Simulation summary

With PET-OMat-S (machine-learned potential), we obtain for RbO4Cl (F-43m) (lattice fixed to that of CsO4Cl) (remark: without LO-TO splitting) an ω_max(Γ) of 1007 cm-1.

In the lab, unstrained Si (4-layer polytype, P63/mmc) shows a highest zone-centre phonon of 516 cm⁻¹ (powder, Raman at room temperature). With LAK, we obtain for hexagonal diamond silicon (P6_3/mmc) ((10-10) biaxial strain, ε = +1%) (remark: without LO-TO splitting) an ω_max(Γ) of 517 cm-1.